Computed values

fluorite CdF2 (Fm-3m) by DFT (PBEsol) → direction-averaged hole mass m_h (harmonic mean) 2.740 m0
trigonal CaMg2Bi2 (P-3m1) by DFT (PBE) → direction-averaged hole mass m_h (harmonic mean) 0.102 m0; vs observed: hole mass 0.46 m_e (single crystal, density-of-states mass from room-temperature Seebeck and Hall data)